Computed values

PBEsol predicts that the rubidium niobium sulfide Rb3Nb2S11 (space group C2/c) (at the lattice parameters of K3Nb2S11) has a lowest optical phonon at the zone centre (negative if imaginary) of 24.42 cm⁻¹.
r²SCAN+D3(BJ) gives ZrP2O6H2 (space group P-3m1) (-1.6% biaxial strain in the (0001) plane) (remark: doubtful) an electron effective mass of 1.22 m_e.
MACE-MPA-0 (machine-learned potential) predicts that PdCu4In (space group F-43m) has a longitudinal speed of sound in a polycrystal of 4.200 km/s, a transverse speed of sound in a polycrystal of 2.032 km/s and an elastic Debye temperature of 282.0 K.
PBEsol predicts that Ti2MnPt2CoAl2 (space group C222) (C222 site ordering) has a density of 10.05 g/cm³, a mean distance to the nearest neighbour of 2.586 Å, a lattice constant a of 5.992 Å, a lattice constant b of 18.12 Å and a lattice constant c of 5.967 Å.
SCAN+rVV10 predicts that Mg2Al2Se5 (space group P-3m1) (at 1 GPa) has a volume of 23 Å³/atom.
r2SCAN predicts that Sc4InC2Pb (space group P-6m2) has a density of 5.851 g/cm³, a mean distance to the nearest neighbour of 2.523 Å, a lattice constant a of 3.379 Å, a lattice constant c of 15.09 Å and a mean distance from the In site to its 12 nearest neighbours of 3.296 Å.
r²SCAN+D3(BJ) predicts that C12H4N4S3 (space group Pna21) (external pressure of 3 GPa) has a lattice constant a of 6.608 Å, a lattice constant b of 18.18 Å, a lattice constant c of 8.130 Å, a density of 2.042 g/cm³, a mean distance to the nearest neighbour of 1.300 Å and a shortest distance from S to its first shell of neighbours of 1.604 Å. When C12H4N4S3 (Pna21) is measured, a = 7.227, b = 18.902, c = 8.36 Å (173 K, diffraction, on the paper's own axes).
PBEsol+SOC gives Sc4FePt (space group P4/mmm) a theoretical band gap of 0.0 eV.
HSE06 gives Zn7Cu intermetallic (space group Fmmm) (under biaxial strain of -3% in the (010) plane) (remark: doubtful: the k-mesh, or the interpolation on it, may be too coarse) a density of states within about 0.2 eV of the Fermi level of 0.276 states/eV per atom.
PBEsol predicts that Cs2NaGaBr6 (space group Fm-3m) has a bulk modulus of 19 GPa.
PET-MAD-S 1.6 (machine-learned potential) predicts that Ti3Sn intermetallic (space group Pm-3m) has a volume of 18 Å³/atom.
N12 gives Sn4GeS4Se (space group R3m) an electron effective mass of 0.21 m_e.
PBEsol gives the titanium nickel sulfide Ti3NiS6 (space group R-3) (under uniaxial strain of -1.5% in the [1-100] direction) a density of states within about 0.2 eV of the Fermi level of 0.360 states/eV per atom, an energy relative to the unstrained cell of 2.000 meV/atom and a uniaxial stress, positive in tension of -2.479 GPa.
r2SCAN gives spinel CdGa2O4 (space group Fd-3m) (at 4 GPa) an electron effective mass of 0.24 m_e.
r2SCAN gives the tungsten nitride WN (space group P63mc) a bulk modulus of 321 GPa. Experimentally, WN (P-6m2) has a bulk modulus of 383 GPa.
PBEsol predicts that Pd6CoIn2 intermetallic (space group C2/m) (at the lattice parameters of Pd6AuIn2) has a magnetic moment of 0.2 μB/atom.
r2SCAN predicts that the tin magnesium oxide Sn2MgO3 (space group Pmn21) (under biaxial strain of +2% in the (001) plane) has an onset of strong absorption (10 per μm) of 2.208 eV, a reflectance at 589 nm of 24.56 %, a refractive index at 193 nm of 1.712 and an extinction coefficient at 193 nm of 1.072.
r²SCAN+SOC gives the iridium cadmium silicide Ir4Cd3Si (space group I4/mmm) a volume of 16 Å³/atom.
PBEsol predicts that HgGaSbSe (space group R3m) (on the lattice of HgGaSbTe) has a theoretical band gap of 0.0 eV.
r2SCAN predicts that RuMo4Ni intermetallic (space group P3m1) has a volume of 15 Å³/atom.
HSE06 gives the aluminum gallium nitride Al5Ga3N8 (space group C222) (under uniaxial strain of -0.75% in the [100] direction) a longest distance from Ga to its first shell of neighbours of 2.113 Å and a mean transverse strain of 0.159 %.
LDA gives Mg2Cu intermetallic (space group Fm-3m) a volume of 19 Å³/atom. In experiments on Mg2Cu (Fddd), the volume is 18.22 Å³/atom (diffraction).
PET-MAD-S 1.6 (machine-learned potential) gives Ga10N8AsP (space group C222) a lowest optical phonon at the zone centre (negative if imaginary) of 82.13 cm⁻¹.
rSCAN predicts that the calcium iron nickel silicide CaFeNiSi2 (space group I-4m2) (under biaxial strain of -3% in the (001) plane) has a density of states within about 0.2 eV of the Fermi level of 0.386 states/eV per atom.
LDA gives the yttrium scandium gallium nitride Y6ScGaN8 (space group P2/m) (remark: doubtful: the gap is so narrow that the bands may be inverted) an electron effective mass of 0.18 m_e.
PBEsol predicts that the lanthanum iridium oxide La4IrO7 (space group C2/m) has a formation energy of -3.0 eV/atom.
BEEF-vdW gives FeCu2Co2Pt4 (space group Cm) a density of states within about 0.2 eV of the Fermi level of 0.887 states/eV per atom, a spin polarisation near the Fermi level of -60.68 % and a largest spin moment on one atom of 2.963 μB.
r2SCAN predicts that MoPt3 intermetallic (space group Pmmm) has a volume of 15 Å³/atom.
HSEsol predicts that the erbium nickel arsenide ErNiAs (space group F-43m) has a volume of 18 Å³/atom.
PBEsol gives NbV4Rh5 intermetallic (space group P4/mmm) (under uniaxial strain of -1.2% in the [100] direction) a volume of 14 Å³/atom.
r2SCAN gives the chromium aluminum boride Cr3Al2B2 (space group Cmmm) (remark: not the ground state) a lattice constant a of 2.934 Å, a lattice constant b of 17.12 Å, a lattice constant c of 2.952 Å, a density of 5.189 g/cm³, a mean distance to the nearest neighbour of 2.139 Å and a shortest distance from Al to its first shell of neighbours of 2.258 Å.
r2SCAN predicts that the barium cobalt copper silicide Ba4CoCuSi6 (space group Fmm2) (remark: without LO-TO splitting) has a highest zone-center phonon of 371 cm-1.